First-principles data

FeIn2Si [P63/mmc] by HSE06 hybrid DFT (remark: doubtful: it relaxed to a cell whose proportions differ from the given one's by over 8%) -> net magnetization 0.70 μB per atom
BaAg2Al3 [P6/mmm] by PET-OMat-S (machine-learned potential) (remark: without LO-TO splitting) -> ω_max(Γ) 260 cm⁻¹
RbCs2As [Fm-3m] by DFT-LDA -> formation energy per atom -0.46 eV per atom
Li2MgGeS2Se2 [C2] by DFT-LDA -> volume 21.2 A^3/atom
γ''-NbNi3 [I4/mmm], +2% strain applied along the [001] axis by HSE06 hybrid DFT -> lowest q = 0 optical phonon frequency ν_opt (minus sign if imaginary) 173.0 cm⁻¹
CsRbAl2S4 [C2], -1% uniaxial strain along [010] by DFT (PBEsol) (remark: without LO-TO splitting) -> ω_max(Γ) 519 cm⁻¹
MgCd3Te4 [I-42m] by DFT (PBEsol) -> calculated direct gap Eg,dir 1.073 eV
B6PAs3Sb2 [P3m1] by DFT (PBEsol) -> calculated direct gap Eg,dir 1.145 eV
Al2S2Te [C2/m] by r2SCAN meta-GGA -> average electron effective mass 0.62 m_e
RbP3 [I4/mcm] by PET-OMat-S+D3(BJ) (machine-learned potential) -> volume 31.6 A^3/atom
Li2GaAlO4 [I-4] by MACE-MPA-0 (machine-learned potential) -> second-order elastic constant C44 85.65 GPa, VRH Poisson's ratio 0.256, aggregate compressional wave velocity VP 6.877 km/s, polycrystalline shear wave velocity 3.941 km/s, elastic-constant Debye temperature TD 588.0 K
ScPtCu2 [P4/mmm], under an applied pressure of 10 GPa by r2SCAN meta-GGA -> calculated band gap 0.00 eV
BSi2P [I-42d], +2.4% strain applied along the [100] axis by r2SCAN meta-GGA -> calculated band gap 0.45 eV
MoCu3Zn2 [P4/mmm] by DFT-LDA -> volume 12.2 A^3/atom
Ag2ZnSiO4 [Pc], +1% [001] uniaxial strain, lateral dimensions fixed by PET-MAD-S 1.6 (machine-learned potential) -> strain-induced change in total energy 0.538 meV per atom, uniaxial stress (tension positive) 1.295 GPa
Y2Sc2InN5 [R3m] by PET-OMat-S (machine-learned potential) -> second-order elastic constant C44 93.74 GPa, VRH Poisson's ratio 0.238, aggregate compressional wave velocity VP 7.316 km/s, polycrystalline shear wave velocity 4.288 km/s, elastic-constant Debye temperature TD 600.8 K
Ni2GeO4 [Fd-3m], +2% biaxial strain in the (001) plane, other dimensions held by optB86b-vdW -> calculated band gap 0.69 eV
Pd2PtAl [P4/mmm] by DFT-LDA -> elastic-constant Debye temperature TD 325.6 K
LaRh2Zn2B [P4/mmm] by DFT (PBEsol) -> B0 140 GPa
InGa2Zn [P4/mmm] by DFT (PBEsol) (remark: without LO-TO splitting) -> ω_max(Γ) 163 cm⁻¹
CsCl-type RuSi by r2SCAN meta-GGA -> volume 12.4 A^3/atom
magnesite (MgCO3) [R-3c], -4.5% [1-100] uniaxial strain, lateral dimensions fixed by r2SCAN meta-GGA -> mean nearest-neighbour distance 1.431 Å, shortest Mg–neighbor distance in the first coordination shell 2.022 Å, maximum first-shell bond length around magnesium 2.076 Å
Ca2InSbO6 [C2/m], +0.8% equibiaxial strain in (100) by RS-DDH -> calculated direct gap Eg,dir 4.710 eV [measured: unstrained Ca2InSbO6 (P21/c): band gap = 4.5 eV (powder, diffuse reflectance)]
KAgZrF6 [P312], under an applied pressure of 20 GPa by PET-MAD-S 1.6 (machine-learned potential) -> volume 12.5 A^3/atom
RbO3Br [R3m] by PBEsol+D3(BJ) (remark: doubtful: it includes the strain energy of another functional's geometry) -> formation energy per atom -0.77 eV per atom [measured: formation enthalpy = -367.3 kJ/mol (298.15 K, National Bureau of Standards evaluation of thermochemical measurements)]
LaCoAs [I41md], in the unit cell of LaRhAs by r2SCAN meta-GGA (remark: without LO-TO splitting) -> ω_max(Γ) 230 cm⁻¹
Li2ZrI6 [R-3] by rVV10 (remark: without LO-TO splitting) -> ω_max(Γ) 241 cm⁻¹
ZrPtSSe3 [Pm] by GFN1-xTB (tight binding) (remark: doubtful: it relaxed to a cell whose proportions differ from the given one's by over 8%; without LO-TO splitting) -> ω_max(Γ) 364 cm⁻¹
Sn2CuIn [P4/mmm] by PET-OMat-S (machine-learned potential) -> lowest q = 0 optical phonon frequency ν_opt (minus sign if imaginary) -52.73 cm⁻¹
CdGdPtGe2 [I-4m2] by DFT (PBEsol) -> crystallographic density Dx 10.57 g/cm³, mean nearest-neighbour distance 2.638 Å, lattice parameter a 4.179 Å, cell length c 10.97 Å, average distance from the Cd site to its 8 nearest neighbors 2.776 Å
HfPd2Ag [P4/mmm] by r2SCAN meta-GGA -> formation energy per atom -0.43 eV per atom
Na2GeTeO6 [R-3] by CAM-B3LYP+SOC (remark: without LO-TO splitting) -> ω_max(Γ) 886 cm⁻¹